MoWC2 (P63/mmc): theory against experiment

Lattice constant c: lab: 11.372 Å (hexagonal P6_3/mmc, ceramic, X-ray diffraction) | calculated: DFT (PBEsol) 11.34 Å; DFT (r2SCAN) 11.36 Å
Lattice constant a: lab: 2.907 Å (hexagonal P6_3/mmc, ceramic, X-ray diffraction) | calculated: DFT (PBEsol) 2.896 Å; DFT (r2SCAN) 2.913 Å